Simulation summary

When 24R-silicon carbide (+1.5% equibiaxial strain in (0001)) is calculated with PBEsol, the a-axis lattice constant is 3.127 Å, the cell parameter along the c axis is 60.26 Å, the density ρ is 3.131 g/cm³, the mean distance to the closest neighbouring atom is 1.893 Å, the distance from silicon to the closest atom in its first coordination shell is 1.892 Å and the maximum first-shell bond length around silicon is 1.910 Å. Measurements on unstrained SiC (21R, R3m) find a = 3.073, c = 52.78 Å (300 K). Measurements on unstrained SiC (6H, P63mc) find a density of 3.211 g/cm³ (293 K). We ran PBEsol on CdMnTe2 [Cm, #8] (+3.6% uniaxial deformation along [010]) and found that its a-axis lattice constant is 7.559 Å, its unit-cell edge length b is 4.680 Å, its cell parameter along the c axis is 7.592 Å, its density ρ is 5.490 g/cm³, its mean distance to the closest neighbouring atom is 2.708 Å and its distance from manganese to the closest atom in its first coordination shell is 2.677 Å. We ran PBE on HgZn2Sn3P6 [P-4m2, #115] (-3% equibiaxial strain in (001)) and found that its a-axis lattice constant is 3.963 Å, its cell parameter along the c axis is 17.92 Å, its density ρ is 5.152 g/cm³, its mean distance to the closest neighbouring atom is 2.455 Å, its distance from tin to the closest atom in its first coordination shell is 2.524 Å and its maximum first-shell bond length around tin is 2.534 Å. When MnFeNi2 [P4/mmm] (-2% biaxial strain in the (001) plane) is calculated with PBEsol, the a-axis lattice constant is 3.432 Å, the cell parameter along the c axis is 3.604 Å, the density ρ is 8.928 g/cm³, the mean distance to the closest neighbouring atom is 2.427 Å, the distance from manganese to the closest atom in its first coordination shell is 2.427 Å and the maximum first-shell bond length around manganese is 2.488 Å. We ran PBEsol on W2MoO9 [Cmmm, #65] (+2% uniaxial deformation along [010]) and found that its a-axis lattice constant is 7.377 Å, its unit-cell edge length b is 13.05 Å, its cell parameter along the c axis is 3.799 Å, its density ρ is 5.517 g/cm³, its mean distance to the closest neighbouring atom is 1.906 Å and its distance from oxygen to the closest atom in its first coordination shell is 1.900 Å. When an isolated sheet of ordered In0.75Ga0.25Te0.5Se0.5 is calculated with PBEsol, the a-axis lattice constant is 4.071 Å, the unit-cell edge length b is 7.031 Å, the mean distance to the closest neighbouring atom is 2.632 Å, the distance between the outermost atomic planes is 5.642 Å, the distance from tellurium to the closest atom in its first coordination shell is 2.668 Å and the maximum first-shell bond length around tellurium is 2.820 Å. When MnCoP [Pnma, #62] is calculated with PBE, the a-axis lattice constant is 5.879 Å, the unit-cell edge length b is 3.448 Å, the cell parameter along the c axis is 6.671 Å, the density ρ is 7.115 g/cm³, the mean distance to the closest neighbouring atom is 2.258 Å and the distance from phosphorus to the closest atom in its first coordination shell is 2.184 Å. Experiment gives it a = 5.96, b = 3.49, c = 6.717 Å (diffraction, on the paper's own axes). When Rb2InCuCl6 [Fm-3m, #225] is calculated with r2SCAN, the a-axis lattice constant is 10.09 Å, the density ρ is 3.629 g/cm³, the mean distance to the closest neighbouring atom is 2.718 Å, the distance from copper to the closest atom in its first coordination shell is 2.500 Å and the maximum first-shell bond length around copper is 2.500 Å. When an isolated sheet of platinum diselenide (PtSe2) is calculated with PBE, the a-axis lattice constant is 3.747 Å, the mean distance to the closest neighbouring atom is 2.528 Å and the distance between the outermost atomic planes is 2.617 Å. When barium disilicide (BaSi2) [P6/mmm, #191] (-0.5% uniaxial deformation along [1-100]) is calculated with PBEsol, the a-axis lattice constant is 4.091 Å, the cell parameter along the c axis is 5.015 Å, the density ρ is 4.399 g/cm³, the mean distance to the closest neighbouring atom is 2.723 Å, the distance from barium to the closest atom in its first coordination shell is 3.438 Å and the maximum first-shell bond length around barium is 3.454 Å. When unstrained BaSi2 (P6/mmm) is measured, a = 4.39, c = 4.83 Å (diffraction). When unstrained BaSi2 (orthorhombic BaSi2 type, Pnma) is measured, the density is 3.68 g/cm³. We ran PBE+D3(BJ) on ZnNSe3 [C2/m, #12] (at 3 GPa) and found that its a-axis lattice constant is 5.828 Å, its unit-cell edge length b is 10.05 Å, its cell parameter along the c axis is 6.571 Å, its density ρ is 5.764 g/cm³, its mean distance to the closest neighbouring atom is 2.015 Å and its distance from zinc to the closest atom in its first coordination shell is 2.587 Å. When ordered LiTa0.5Nb0.5O3 [R3, #146] is calculated with LDA, the a-axis lattice constant is 5.078 Å, the cell parameter along the c axis is 13.69 Å, the density ρ is 6.254 g/cm³ and the mean distance to the closest neighbouring atom is 1.921 Å. When ordered GaP0.25As0.375Sb0.375 [P3m1, #156] is calculated with PBE, the a-axis lattice constant is 4.137 Å, the cell parameter along the c axis is 27.30 Å, the density ρ is 4.966 g/cm³ and the mean distance to the closest neighbouring atom is 2.502 Å. We ran PBE on orthorhombic zinc germanium nitride (-1% equibiaxial strain in (100)) and found that its a-axis lattice constant is 5.555 Å, its unit-cell edge length b is 6.434 Å, its cell parameter along the c axis is 5.201 Å, its density ρ is 5.932 g/cm³, its mean distance to the closest neighbouring atom is 1.917 Å and its distance from nitrogen to the closest atom in its first coordination shell is 1.874 Å. When ZnGeN2 (Pna21) is measured, a = 5.467, b = 6.446, c = 5.191 Å (powder XRD, on the paper's own axes). When ZrHg3 [Pm-3m, #221] is calculated with PBEsol, the a-axis lattice constant is 4.370 Å, the density ρ is 13.79 g/cm³ and the mean distance to the closest neighbouring atom is 3.090 Å. As measured, it has a = 4.365 Å (ordered Cu3Au type). We ran PBE on ordered In0.25Ga0.75As [Cm, #8] (+1.6% equibiaxial strain in (100)) and found that its a-axis lattice constant is 15.38 Å, its unit-cell edge length b is 4.205 Å, its cell parameter along the c axis is 7.287 Å, its density ρ is 4.986 g/cm³, its mean distance to the closest neighbouring atom is 2.533 Å and its distance from arsenic to the closest atom in its first coordination shell is 2.502 Å. We ran PBE on SnGe11 [P3m1, #156] and found that its a-axis lattice constant is 4.115 Å, its cell parameter along the c axis is 20.37 Å, its density ρ is 5.099 g/cm³ and its mean distance to the closest neighbouring atom is 2.517 Å. When GeSiCSn [P3m1, #156] is calculated with r2SCAN, the a-axis lattice constant is 3.702 Å, the cell parameter along the c axis is 18.73 Å, the density ρ is 5.187 g/cm³ and the mean distance to the closest neighbouring atom is 2.179 Å. When FeNi5 [P-3m1, #164] (-2.4% uniaxial deformation along [0001]) is calculated with PBE, the a-axis lattice constant is 2.510 Å, the cell parameter along the c axis is 11.96 Å, the density ρ is 8.883 g/cm³, the mean distance to the closest neighbouring atom is 2.461 Å, the distance from iron to the closest atom in its first coordination shell is 2.473 Å and the maximum first-shell bond length around iron is 2.510 Å. When Ca2NCl [R-3m] (-3% uniaxial strain along [0001]) is calculated with PBEsol, the a-axis lattice constant is 3.635 Å, the cell parameter along the c axis is 18.99 Å, the density ρ is 2.970 g/cm³, the mean distance to the closest neighbouring atom is 2.532 Å, the distance from chlorine to the closest atom in its first coordination shell is 2.878 Å and the maximum first-shell bond length around chlorine is 2.878 Å. Experiment gives unstrained Ca2NCl (R-3m) a = 3.666, c = 19.711 Å. We ran PBE on MoAl2 [P4/mmm] (-0.75% biaxial strain in the (001) plane) and found that its a-axis lattice constant is 4.529 Å, its cell parameter along the c axis is 2.771 Å, its density ρ is 4.379 g/cm³, its mean distance to the closest neighbouring atom is 2.655 Å, its distance from molybdenum to the closest atom in its first coordination shell is 2.655 Å and its maximum first-shell bond length around molybdenum is 2.771 Å. When fluorite-type cobalt disilicide [Fm-3m, #225] (+1% uniaxial deformation along [111]) is calculated with PBE, the a-axis lattice constant is 5.366 Å, the density ρ is 4.949 g/cm³, the mean distance to the closest neighbouring atom is 2.321 Å, the distance from cobalt to the closest atom in its first coordination shell is 2.321 Å, the maximum first-shell bond length around cobalt is 2.331 Å and the average transverse strain is -0.282 %. In experiments on unstrained CoSi2 (cubic, Fm-3m), a = 5.364 Å and the density is 4.9 g/cm³ (298 K). When ordered Zr0.5Ti0.5NbN2 [R3m, #160] is calculated with r2SCAN, the a-axis lattice constant is 3.125 Å, the cell parameter along the c axis is 30.54 Å, the density ρ is 7.347 g/cm³, the mean distance to the closest neighbouring atom is 2.189 Å, the distance from zirconium to the closest atom in its first coordination shell is 2.243 Å and the maximum first-shell bond length around zirconium is 2.263 Å. When RuNiAl2 [P4/mmm, #123] is calculated with PBE, the a-axis lattice constant is 3.002 Å, the cell parameter along the c axis is 5.727 Å, the density ρ is 6.877 g/cm³, the mean distance to the closest neighbouring atom is 2.560 Å, the distance from aluminum to the closest atom in its first coordination shell is 2.560 Å and the maximum first-shell bond length around aluminum is 3.002 Å. When Mn5NiSb5As4 [P4/n, #85] is calculated with PBE, the a-axis lattice constant is 8.398 Å and the cell parameter along the c axis is 7.677 Å. We ran r2SCAN on Au3Cu3Sn2 [P-6m2, #187] (+2% equibiaxial strain in (0001)) and found that its a-axis lattice constant is 6.246 Å, its cell parameter along the c axis is 4.094 Å, its density ρ is 12.23 g/cm³, its mean distance to the closest neighbouring atom is 2.713 Å, its distance from copper to the closest atom in its first coordination shell is 2.695 Å and its maximum first-shell bond length around copper is 3.171 Å. We ran PBEsol on Cu2CdSnO4 [P-3m1, #164] (at 5 GPa) and found that its a-axis lattice constant is 3.327 Å, its cell parameter along the c axis is 11.45 Å, its density ρ is 6.386 g/cm³ and its mean distance to the closest neighbouring atom is 1.878 Å. When thiospinel iron chromium sulfide (at 5 GPa) is calculated with PBE, the a-axis lattice constant is 9.724 Å, the density ρ is 4.162 g/cm³, the mean distance to the closest neighbouring atom is 2.264 Å, the distance from sulfur to the closest atom in its first coordination shell is 2.224 Å, the maximum first-shell bond length around sulfur is 2.364 Å and the volume change is -5.322 %. In the lab, FeCr2S4 (daubréelite, Fd-3m) at ambient pressure shows a density of 3.866 g/cm³ (X-ray density). In the lab, FeCr2S4 (spinel, Fd-3m) at ambient pressure shows a = 9.995 Å. When Na2MgGeO4 [C2/m] (-3% biaxial strain in the (001) plane) is calculated with PBEsol, the a-axis lattice constant is 10.48 Å, the unit-cell edge length b is 2.899 Å, the cell parameter along the c axis is 5.242 Å, the density ρ is 4.375 g/cm³, the mean distance to the closest neighbouring atom is 2.024 Å and the distance from germanium to the closest atom in its first coordination shell is 1.899 Å. We ran PBE on ordered Mg0.5Zn0.5O [Pmmn, #59] and found that its a-axis lattice constant is 3.039 Å, its unit-cell edge length b is 4.291 Å, its cell parameter along the c axis is 12.15 Å, its density ρ is 5.103 g/cm³, its mean distance to the closest neighbouring atom is 2.132 Å and its closest interatomic contact involving zinc is 2.145 Å. When LaCu2 [P6/mmm, #191] is calculated with PBEsol, the a-axis lattice constant is 4.280 Å, the cell parameter along the c axis is 3.743 Å, the density ρ is 7.440 g/cm³ and the mean distance to the closest neighbouring atom is 2.680 Å. Experiment gives it a = 4.346, c = 3.82 Å (300 K, powder X-ray diffraction). We ran r2SCAN on MoReS2Te2 [Imm2, #44] (+1% equibiaxial strain in (010)) and found that its a-axis lattice constant is 7.085 Å, its unit-cell edge length b is 7.284 Å, its cell parameter along the c axis is 10.43 Å, its density ρ is 7.422 g/cm³, its mean distance to the closest neighbouring atom is 2.499 Å and its distance from rhenium to the closest atom in its first coordination shell is 2.343 Å.